DFT results

[PBEsol] In2AlN3 in P-3m1: computed energy gap = 1.2 eV
[PBEsol] 3R-copper indium oxide, at 6 GPa: average volume per atom = 13 Å3/atom; vs measured: CuInO2 (R-3m) at ambient pressure: volume = 13.60 Å³/atom (diffraction)
[GW (G0W0@PBE)] zinc-blende BP in F-43m, +1.2% biaxial strain in the (001) plane: computed minimum direct energy gap = 4.127 eV; vs measured: BP (F-43m): smallest direct gap = 4.25 eV (film, photo- and electroreflectance)
[PBEsol] B₂GaN₂P in I4̄m2, #119: average volume per atom = 10 Å3/atom
[SevenNet-0 (machine-learned potential)] MoZrN2 in P4/nmm: elastic stiffness coefficient c44 = 12.40 GPa, νH = 0.409
[PBEsol] WC-type niobium mononitride, +2% equibiaxial strain in (112̄0) (remark: doubtful): e-ph coupling constant = 0.090, average distance an electron travels between collisions at room temperature = 24.70 nm; vs measured: unstrained NbN (phase not stated): electron–phonon coupling constant = 0.95 (femtosecond pump-probe reflectivity)
[PBEsol] ordered Mg₀.₅Hg₀.₅S in P4̄m2, #115, -2% axial strain in the [001] direction: elastic stiffness coefficient c13 = 52.28 GPa, elastic stiffness coefficient c33 = 61.29 GPa, elastic stiffness coefficient c44 = 23.84 GPa, E_strained − E_unstrained = 0.672 meV/atom, uniaxial stress (tension positive) = -0.437 GPa, νH = 0.373
[PBEsol] SrAl2Si2 in P-3m1: average volume per atom = 22 Å3/atom